Within PBEsol, C54-titanium disilicide (-1.2% uniaxial strain parallel to [100]) is found to have a volume of 13.7 A^3/atom. As measured, unstrained TiSi2 (Fddd) has a volume of 14.14 Å³/atom (diffraction).

Sr2Sb2O2S3 [C2/m] ((001)-plane biaxial strain: +2.4%, cell clamped out of plane) was studied in PBEsol, where its strain-induced change in total energy equals 9.241 meV atom⁻¹ and its average in-plane stress (tensile positive) equals 2.696 GPa.